DFT results

AlGa$_{4}$P$_{5}$ (I-4m2) by PET-MAD-S 1.6 (machine-learned potential) → compression modulus 78 GPa
δ′-NbN (P63/mmc), (10-10) surface, 7.7 Å film by rVV10 → computed electronic band gap 0.0 eV [experiment: bulk NbN (phase not stated): band gap = 0 eV (a metal, no gap)]
chromium disilicide (CrSi$_{2}$) (I4/mmm), Re-on-Cr substitution (Re$_{\mathrm{Cr}}$), substituted fraction x = 1/9 by AM05 (remark: doubtful: it includes the strain energy of another functional's geometry) → ΔE$_{sub}$ 0.3 eV
Ge$_{2}$PBr (Pmn2$_{1}$) by rev-vdW-DF2 (remark: doubtful: the k-points may have missed a band edge, or a crossing of bands) → m$_{e}$* 0.28 m0
α-Ta2C (P-3m1), (11-20) surface, 6.2 Å film by DFT (PBEsol) → density of states within about 0.2 eV of the Fermi energy 0.960 states/eV per atom
(100)-oriented B$_{3}$N$_{2}$P surface (Imm2), slab thickness = 8.3 Å by PET-OMat-S+D3(BJ) (machine-learned potential) → surface energy γ 1.5 J m⁻²
C (Fd-3m), (111) surface, 10.3 Å film, hydrogen-capped by DFT (PBEsol) → ionization potential (IP) 3.6 eV
thorium digermanide (ThGe$_{2}$) (Cmmm), (100) surface, slab thickness = 6.0 Å by DFT (PBEsol) → density of states within about 0.2 eV of the Fermi energy 0.935 states/eV per atom
Be$_{4}$Te$_{3}$Se (P-43m), As-on-Te substitution (As$_{\mathrm{Te}}$), substituted fraction x = 1/12 by MACE-MPA-0 (machine-learned potential) → ΔE$_{sub}$ 0.6 eV
AlGaP2 (P-4m2) by PBE+D3(BJ) → cell volume per atom 21 Å³ per atom
TiZrN$_{2}$ (P4/mmm), neutral N-site vacancy (V$_{\mathrm{N}}$) (next to 2 Ti and 4 Zr), calculated in a cell of 32 atoms by DFT (PBEsol) → average displacement of first-nearest-neighbor atoms away from the defect site 0.055 Å, largest displacement magnitude among host-lattice atoms 0.112 Å
barium ditelluride (BaTe$_{2}$) (I4/mcm), Cs-on-Ba substitution (Cs$_{\mathrm{Ba}}$), 12.5% Cs-doped by DFT (PBEsol) → computed max. energy gap near E$_{F}$ 0.257 eV, computed energy gap between occupied and unoccupied states 0.000 eV
(100)-oriented C54 titanium disilicide surface (Fddd), slab thickness = 4.8 Å by DFT (PBEsol) → surface energy γ 2.2 J m⁻²
TiTaCN (P4/mmm), neutral Ti-site vacancy (V$_{\mathrm{Ti}}$), supercell size: 32 atoms, reference: pure elements by r2SCAN meta-GGA → energy of formation 4.2 eV
Pb2CdS2Se (P3m1), Bi substituting for Cd, 1 in 4 by r2SCAN meta-GGA (remark: doubtful: it includes the strain energy of another functional's geometry) → ΔE$_{sub}$ 1.3 eV
Cd2P3Cl (C2/c) by PBE0@PBE → computed electronic band gap 2.6 eV [experiment: band gap = 1.87 eV (powder)]
(001)-oriented NiRuSi$_{2}$ surface (P2$_{1}$), slab thickness = 4.6 Å by DFT-LDA → workfunction 4.7 eV
(101)-oriented CoMo$_{2}$ surface (I4/mcm), slab thickness = 3.7 Å by DFT (PBEsol) → workfunction 4.5 eV
LuCrO3 (Pnma) by DFT (PBEsol) (remark: not the ground state) → magnetic moment per atom 0.6 Bohr magnetons per atom
SnTiCa$_{2}$O$_{6}$ (P4/mmm) by DFT (PBE) → formation energy per atom -2.6 eV atom⁻¹
Hf3ZrSi4S4 (I4mm) by DFT (PBEsol) → polycrystalline transverse sound velocity 3.587 km/s, Θ$_{D}$ (elastic) 466.9 K
Mo$_{2}$WReP$_{4}$I$_{4}$ (Pm) by rev-vdW-DF2 → computed electronic band gap 0.0 eV
CuAu$_{2}$ (P-3m1) by AM05 → density of states within about 0.4 eV of the Fermi energy 0.263 states/eV per atom
ZrTi3O8 (C222) by DFT (PBEsol) → a 5.405 Å, unit-cell edge length b 9.893 Å, c-axis length 5.414 Å
NbMoS$_{4}$ (P-6m2), neutral Nb-on-Mo antisite defect (Nb$_{\mathrm{Mo}}$), biaxial ε$_{∥}$ = -1.2% on (0001), 24 atoms/cell by PBE+D3(BJ) (remark: doubtful) → density of states within about 0.4 eV of the Fermi energy 0.493 states/eV per atom
InGaO3 (P63/mmc), neutral In vacancy, 30-atom cell by DFT-LDA → total magnetic moment per cell 3 μB, maximum local spin moment 0.362 μB
δ-MoN (P63mc), neutral Mo vacancy (site 1 of 2), 32-atom cell, Mo-rich by DFT (PBEsol) → energy of formation 1.4 eV
GaInAs$_{2}$ (P3m1) by DFT (PBEsol) → a 4.140 Å, c-axis length 13.70 Å
MoW2Al (Imm2) by EAM (force field) → compression modulus 236 GPa
(11-20)-oriented InScYN$_{3}$ surface (P3m1), slab thickness = 10.1 Å by DFT (PBE) → average nearest-neighbor distance ⟨d$_{NN}$⟩ 2.182 Å, vertical distance between the film's topmost and bottommost nuclei 8.591 Å, minimum distance between any two atoms 2.047 Å
Sn$_{2}$Hf$_{2}$Se$_{3}$S$_{5}$ (Cm) by PBE+D3(BJ) → cell volume per atom 23 Å³ per atom
(11-20)-oriented wurtzite zinc telluride surface (P6$_{3}$mc), slab thickness = 8.6 Å by r2SCAN meta-GGA (remark: doubtful: it includes the strain energy of another functional's geometry) → surface energy γ 0.3 J m⁻² [experiment: ZnTe (F-43m): surface energy = 0.56 J/m² ((110) face, fracture energy, fracture experiments)]